When Cu5V2O8 (P21/c, #14) is calculated with r²SCAN+U (remark: the magnetic order is undecided), the maximum on-site magnetic moment is 0.59 Bohr magnetons, the magnetization is 0.06 T and the energy change from FM to the most stable non-FM ordering is 0.0 meV per magnetic atom. When rutile VO2 (P42/mnm) is calculated with SCAN, the maximum on-site magnetic moment is 0.88 Bohr magnetons, the magnetization is 0.40 T, the absolute DOS spin polarization at EF is 100 % and the energy change from FM to the most stable non-FM ordering is 16 meV per magnetic atom. We ran r²SCAN+rVV10 on 2H-NbTe2 (remark: the magnetic order is undecided) and found that its maximum on-site magnetic moment is 0.59 Bohr magnetons, its magnetization is 0.00 T, its absolute DOS spin polarization at EF is 0.00 % and its energy change from FM to the most stable non-FM ordering is -1 meV per magnetic atom. We ran r²SCAN+U on Na4Mg2CrSiO8 (P1, #1) (remark: the magnetic order is undecided) and found that its maximum on-site magnetic moment is 1.53 Bohr magnetons, its magnetization is 0.11 T and its energy change from FM to the most stable non-FM ordering is 0.0 meV per magnetic atom. When FeAl (P213, #198) is calculated with revTPSS, the maximum on-site magnetic moment is 1.97 Bohr magnetons, the magnetization is 0.86 T, the absolute DOS spin polarization at EF is 38 % and the energy change from FM to the most stable non-FM ordering is 37 meV per magnetic atom. When FeAl (Pm-3m) is measured, the ordered moment is 0 μB (for Fe). We ran DFT (r2SCAN) on ThMnSbN (P4/nmm) and found that its maximum on-site magnetic moment is 4.06 Bohr magnetons, its magnetization is 0.00 T and its energy change from FM to the most stable non-FM ordering is -340 meV per magnetic atom. When Pb2MnTeO6 (R3, #146) is calculated with r²SCAN+U, the maximum on-site magnetic moment is 4.18 Bohr magnetons, the magnetization is 0.00 T and the energy change from FM to the most stable non-FM ordering is -26 meV per magnetic atom. When monoclinic MnSb2S4 (C2/m, #12) is calculated with r²SCAN+rVV10, the maximum on-site magnetic moment is 4.31 Bohr magnetons, the magnetization is 0.00 T and the energy change from FM to the most stable non-FM ordering is -15 meV per magnetic atom. We ran DFT (r2SCAN) on CoBe5 (F-43m) (remark: the magnetic order is undecided) and found that its maximum on-site magnetic moment is 0.13 Bohr magnetons, its magnetization is 0.03 T, its absolute DOS spin polarization at EF is 19 % and its energy change from FM to the most stable non-FM ordering is 0.0 meV per magnetic atom. When Na4Cu2TiSnO8 (P-1, #2) is calculated with r²SCAN+U (remark: the magnetic order is undecided), the maximum on-site magnetic moment is 0.69 Bohr magnetons, the magnetization is 0.13 T and the energy change from FM to the most stable non-FM ordering is 0.0 meV per magnetic atom. When Mn2GeSi (P21) is calculated with DFT (r2SCAN), the maximum on-site magnetic moment is 2.38 Bohr magnetons, the magnetization is 0.98 T, the absolute DOS spin polarization at EF is 32 % and the energy change from FM to the most stable non-FM ordering is 28 meV per magnetic atom. In the lab, MnSi0.5Ge0.5 (alloy, B20 cubic chiral, P213) shows a saturation moment per atom of 0.5 μB (high-field magnetization). When Sm6TaO12 (R-3, #148) is calculated with DFT (r2SCAN) (remark: 4f moments left out), the maximum on-site magnetic moment is 0.42 Bohr magnetons. We ran r²SCAN+U on HfTiVO6 (P42nm, #102) (remark: the magnetic order is undecided) and found that its maximum on-site magnetic moment is 0.82 Bohr magnetons, its magnetization is 0.12 T and its energy change from FM to the most stable non-FM ordering is 0.0 meV per magnetic atom. When Er2GaSi (Pmc21, #26) is calculated with r²SCAN+rVV10 (remark: 4f moments left out), the maximum on-site magnetic moment is 0.03 Bohr magnetons, the magnetization is 0.02 T and the absolute DOS spin polarization at EF is 18 %. When Y2PaFe2 (C2/c, #15) is calculated with DFT (r2SCAN), the maximum on-site magnetic moment is 1.38 Bohr magnetons, the magnetization is 0.00 T, the absolute DOS spin polarization at EF is 0.00 % and the energy change from FM to the most stable non-FM ordering is -14.4 meV per magnetic atom. When MnFe3Ni4 (I4/mmm, #139) is calculated with DFT (r2SCAN), the maximum on-site magnetic moment is 3.53 Bohr magnetons, the magnetization is 1.97 T, the absolute DOS spin polarization at EF is 58 % and the energy change from FM to the most stable non-FM ordering is 79 meV per magnetic atom. We ran DFT (r2SCAN) on FeNi3B2 (Fmm2, #42) (remark: the magnetic order is undecided) and found that its maximum on-site magnetic moment is 2.55 Bohr magnetons, its magnetization is 0.68 T, its absolute DOS spin polarization at EF is 48 % and its energy change from FM to the most stable non-FM ordering is 0.0 meV per magnetic atom. We ran DFT (r2SCAN) on TaCrNiB2 (Imm2, #44) and found that its maximum on-site magnetic moment is 0.83 Bohr magnetons, its magnetization is 0.00 T, its absolute DOS spin polarization at EF is 0.00 % and its energy change from FM to the most stable non-FM ordering is -19 meV per magnetic atom. We ran DFT (r2SCAN) on TlPb6NiSbSi6O21 (R-3, #148) (remark: the magnetic order is undecided) and found that its maximum on-site magnetic moment is 1.63 Bohr magnetons, its magnetization is 0.04 T and its energy change from FM to the most stable non-FM ordering is 0.0 meV per magnetic atom. We ran r²SCAN+U on Cu3Hf2Nb2O12 (Pn-3, #201) and found that its maximum on-site magnetic moment is 0.70 Bohr magnetons, its magnetization is 0.00 T and its energy change from FM to the most stable non-FM ordering is -4 meV per magnetic atom. We ran r²SCAN+U on MnNbBO5 (P-1) and found that its maximum on-site magnetic moment is 4.15 Bohr magnetons, its magnetization is 0.00 T and its energy change from FM to the most stable non-FM ordering is -2 meV per magnetic atom. We ran r²SCAN+U on Mg3VO4 (R-3m, #166) and found that its maximum on-site magnetic moment is 2.17 Bohr magnetons, its magnetization is 0.00 T and its energy change from FM to the most stable non-FM ordering is -280 meV per magnetic atom. We ran r²SCAN+U on CdMn7In16O32 (P-43m) and found that its maximum on-site magnetic moment is 4.15 Bohr magnetons, its magnetization is 0.08 T and its energy change from FM to the most stable non-FM ordering is -9 meV per magnetic atom. When Li3Mn4As4 (P-42m) is calculated with DFT (r2SCAN), the maximum on-site magnetic moment is 3.93 Bohr magnetons, the magnetization is 0.00 T, the absolute DOS spin polarization at EF is 0.00 % and the energy change from FM to the most stable non-FM ordering is -307 meV per magnetic atom. When Ti6In2N (I4/mmm, #139) is calculated with DFT (r2SCAN) (remark: the magnetic order is undecided), the maximum on-site magnetic moment is 0.44 Bohr magnetons, the magnetization is 0.22 T and the absolute DOS spin polarization at EF is 51 %. When V5Si2N8 (P-6m2) is calculated with DFT (r2SCAN) (remark: the magnetic order is undecided), the maximum on-site magnetic moment is 0.19 Bohr magnetons, the magnetization is 0.05 T and the absolute DOS spin polarization at EF is 59 %. When SrNi9 (P-6) is calculated with DFT (r2SCAN) (remark: the magnetic order is undecided), the maximum on-site magnetic moment is 0.81 Bohr magnetons, the magnetization is 0.48 T, the absolute DOS spin polarization at EF is 67 % and the energy change from FM to the most stable non-FM ordering is 1 meV per magnetic atom. When MnFeO3 (C2/m, #12) is calculated with r²SCAN+U, the maximum on-site magnetic moment is 3.63 Bohr magnetons, the magnetization is 0.00 T and the energy change from FM to the most stable non-FM ordering is -194.5 meV per magnetic atom. We ran DFT (r2SCAN) on HfCo5 (F-43m, #216) and found that its maximum on-site magnetic moment is 1.92 Bohr magnetons, its magnetization is 1.21 T, its absolute DOS spin polarization at EF is 54 % and its energy change from FM to the most stable non-FM ordering is 112 meV per magnetic atom. We ran DFT (r2SCAN) on NiCd (Fd-3m, #227) and found that its maximum on-site magnetic moment is 0.64 Bohr magnetons, its magnetization is 0.18 T, its absolute DOS spin polarization at EF is 23 % and its energy change from FM to the most stable non-FM ordering is 14 meV per magnetic atom. We ran DFT (r2SCAN) on PaBi (R-3m, #166) and found that its maximum on-site magnetic moment is 1.36 Bohr magnetons, its magnetization is 0.00 T, its absolute DOS spin polarization at EF is 0.00 % and its energy change from FM to the most stable non-FM ordering is -63 meV per magnetic atom. When FeRh2O4 (I41/amd, #141) is calculated with r²SCAN+U, the maximum on-site magnetic moment is 3.33 Bohr magnetons, the magnetization is 0.00 T and the energy change from FM to the most stable non-FM ordering is -7 meV per magnetic atom.